DFT results

GeBiSb3Te7 (P3m1, #156) / rev-vdW-DF2 / calculated direct gap Eg,dir 0.179 eV
Sn3GeSi2N8 (C2, #5), uniaxial strain ε = +1.6% along [010] / GGA-PBE / calculated direct gap Eg,dir 0.998 eV
Tl2TiF6 (P-3m1) / GW (G₀W₀@PBE) / calculated direct gap Eg,dir 7.540 eV
GaAlTe2, sheet, -0.8% biaxial strain in its plane / PBE0@PBE / calculated direct gap Eg,dir 3.767 eV
MgCd2Te3 (P3m1, #156), uniaxial strain ε = -1.2% along [11-20] / HSE06@PBE / calculated direct gap Eg,dir 1.771 eV
Al2S3 (Cc, #9) / PBE0@PBE / calculated direct gap Eg,dir 4.782 eV [measured: Al2S3 (P61): band gap 4.1 eV]
α-AlF3 (R-3c) / GW (G₀W₀@PBEsol) / calculated direct gap Eg,dir 12.49 eV [measured: band gap 11.0 eV (approximate value)]
cubic K2SnCl6 (Fm-3m) / GGA-PBE / calculated direct gap Eg,dir 2.373 eV
Sc3Ga5BAl3N12 (P31m, #157), under biaxial strain of -3% in the (10-10) plane, other dimensions fixed / SCAN / calculated direct gap Eg,dir 2.732 eV
Mg2Br3F, ultrathin sheet / PBE0@PBE / calculated direct gap Eg,dir 4.430 eV
Cs2ClBr (C2/m), +0.8% biaxial strain in the (001) plane / HSE06@PBE / calculated direct gap Eg,dir 5.526 eV
PbZnS2 (R-3m) / r2SCAN+rVV10 / calculated direct gap Eg,dir 1.344 eV
Sn2TiS6 (C2/m) / MS2 / calculated direct gap Eg,dir 0.845 eV
SrCaH4 (Pmn21) / HSE06 hybrid DFT / calculated direct gap Eg,dir 4.832 eV
LiCa2LaTi4O12 (I4/mmm), on the lattice of LiSr2LaTi4O12 / r2SCAN0 / calculated direct gap Eg,dir 4.585 eV
BaSrZr2O6 (Amm2), started as Amm2 / HSE06@PBE / calculated direct gap Eg,dir 5.419 eV
Cd3ZnS2Se2 (Pm), -0.75% uniaxial strain along [010] / HSE06@PBE / calculated direct gap Eg,dir 1.420 eV
wurtzite GeC (P63mc) / HSE06+D3(BJ)-ATM / calculated direct gap Eg,dir 3.781 eV
LiCoO2 (P63mc, #186) / GW (G₀W₀@PBE) (remark: doubtful: differences from other cells or methods may come from unequal k-meshes, smearings or other settings) / calculated direct gap Eg,dir 1.988 eV
SiO2 (Cc, #9), uniaxial strain ε = -3.6% along [010] / GGA-PBEsol / calculated direct gap Eg,dir 5.669 eV [measured: unstrained SiO2 (P42/mnm): optical gap 8.75 eV (single crystal, 290 K, optical absorption threshold)]
Sb2SeTe2, ultrathin sheet, uniaxially strained by -0.5% along a shortest lattice vector / HSE06@PBE / calculated direct gap Eg,dir 1.182 eV
LuGaO3 (I4/mcm, #140) / HSE06@PBE / calculated direct gap Eg,dir 5.378 eV
CaSrSn2O6 (P4/mmm, #123), pressurized to 12 GPa / HSE06@PBE / calculated direct gap Eg,dir 4.378 eV
tetragonal PbTiO3 (P4mm, #99) / HSE06 hybrid DFT / calculated direct gap Eg,dir 3.556 eV
ScZnAlO4 (R3m, #160), under biaxial strain of +2% in the (0001) plane, other dimensions fixed / GGA-PBEsol / calculated direct gap Eg,dir 3.072 eV
InBr (Cmcm) / GGA-PBEsol / calculated direct gap Eg,dir 1.232 eV [measured: smallest direct gap 2.33 eV (2 K, polarised reflection)]
HfSnS4 (Imma, #74) / HSE06@PBE / calculated direct gap Eg,dir 1.172 eV
TiO2 (P42/mnm), on the lattice of SnO2 / HSE06 hybrid DFT / calculated direct gap Eg,dir 2.849 eV [measured: unstrained TiO2 (anatase, I41/amd): smallest direct gap 3.98 eV (experiment quoted from earlier work)]
BiSbNb2Cl16 (C2, #5), uniaxial strain ε = +1% along [010] / PBE+D3(BJ) / calculated direct gap Eg,dir 1.585 eV
InAl4P3As2 (R3m), +1.6% biaxial strain in the (0001) plane / r2SCAN meta-GGA / calculated direct gap Eg,dir 2.070 eV
GaAlSb2 (P-4m2, #115) / rSCAN / calculated direct gap Eg,dir 0.892 eV
hexagonal BN, (0001) in-plane biaxial strain of -1.5% / rev-vdW-DF2 / calculated direct gap Eg,dir 3.682 eV [measured: BN (hexagonal layered, P63/mmc): smallest direct gap 6.36 eV (film, 300 K, photocurrent excitation spectroscopy)]